DFT-PBEsol run on monoclinic lead tin sulfide PbSn4S5 (C2/m) finished: K_0 = 60 GPa
MACE-MPA-0 (machine-learned potential) run on tetragonal PbSi6C (P-42m) (remark: doubtful: it relaxed to a cell whose proportions differ from the given one's by over 8%) finished: K_0 = 77 GPa
BLYP+D4+SOC run on trigonal francium copper sulfide FrCu3S2 (P-3m1) finished: K_0 = 19 GPa
MACE-MPA-0 (machine-learned potential) run on orthorhombic Ba2Cd2Au4ZnAg (C222) finished: K_0 = 48 GPa
DFT-PBEsol run on cubic magnesium scandium nitride Mg2Sc6N (Fm-3m) finished: K_0 = 66 GPa
GFN1-xTB (tight binding) run on tetragonal indium gallium aluminum phosphide In2Ga2AlP5 (I-4m2) finished: K_0 = 72 GPa
HSEsol run on tetragonal intermetallic PdAuIn4 (P4/mmm) finished: K_0 = 91 GPa
DFT-HSE06 run on trigonal strontium lanthanum palladium antimonide SrLaPd2Sb2 (P-3m1) finished: K_0 = 69 GPa
SevenNet-l3i5 (machine-learned potential) run on tetragonal barium copper zinc oxide Ba2CuZnO4 (P4/mmm) finished: K_0 = 58 GPa
DFT-PBEsol run on Cd2Si2P3Bi (C2) finished: K_0 = 68 GPa
DFT-PBEsol run on tetragonal intermetallic Y4LiZn (P4/mmm) finished: K_0 = 43 GPa
HISS run on V2CuGa (P4/mmm) finished: K_0 = 181 GPa
MACE-MPA-0 (machine-learned potential) run on V6B3C (Amm2) finished: K_0 = 294 GPa
DFT-HSE06 run on IrPt2Ag (Pmmm) finished: K_0 = 229 GPa
MACE-MPA-0+D3(BJ) (machine-learned potential) run on cubic potassium lithium antimonide K2LiSb (F-43m) (remark: doubtful: the cell is unstable against strain in DFT) finished: K_0 = 25 GPa
DFT-PBEsol run on CrB-type TaB finished: K_0 = 303 GPa [experiment: bulk modulus = 302 GPa (compression measurement)]
PET-MAD-S 1.6 (machine-learned potential) run on hexagonal cesium calcium scandium fluoride CsCaScF6 (P-6) finished: K_0 = 80 GPa
SOGGA11 run on hexagonal intermetallic SrCd5 (P6/mmm) (remark: doubtful: it relaxed to a cell whose proportions differ from the given one's by over 8%) finished: K_0 = 27 GPa
DFT-PBEsol run on trigonal In5GaSb5As (P3m1) finished: K_0 = 45 GPa
DFT-PBEsol run on ScYO4 (Cm) finished: K_0 = 170 GPa
PET-OMat-S (machine-learned potential) run on Ta2VCo2Mo (C2/m) finished: K_0 = 206 GPa
DFT-r2SCAN run on orthorhombic silver manganese zirconium selenide Ag2MnZrSe4 (Fmm2) finished: K_0 = 51 GPa
MACE-MPA-0 (machine-learned potential) run on tetragonal intermetallic W2VMo3Cr2 (I4mm) finished: K_0 = 327 GPa
DFT-PBEsol run on tetragonal MgGa2GeN4 (I-42m) finished: K_0 = 173 GPa
DFT-PBEsol run on Sr2Cu2Zn (Immm) finished: K_0 = 34 GPa
SevenNet-0 (machine-learned potential) run on monoclinic Sb2TlO4F (C2/m) finished: K_0 = 52 GPa
MACE-MPA-0 (machine-learned potential) run on monoclinic Mg2Y2Cu2AsP3 (Cm) finished: K_0 = 58 GPa
DFT-PBEsol run on post-perovskite CaPtO3 finished: K_0 = 166 GPa
HISS run on tetragonal intermetallic MgRuGa (I4mm) finished: K_0 = 90 GPa
DFT-r2SCAN run on orthorhombic BaZnAgSnGe (Imm2) (remark: doubtful: the cell is unstable against strain in DFT) finished: K_0 = 56 GPa
DFT-PBEsol run on HfMoTi2N4 (Pmm2) finished: K_0 = 305 GPa
DFT-PBEsol run on tetragonal intermetallic ZrTa2Ga4 (I4/mmm) finished: K_0 = 153 GPa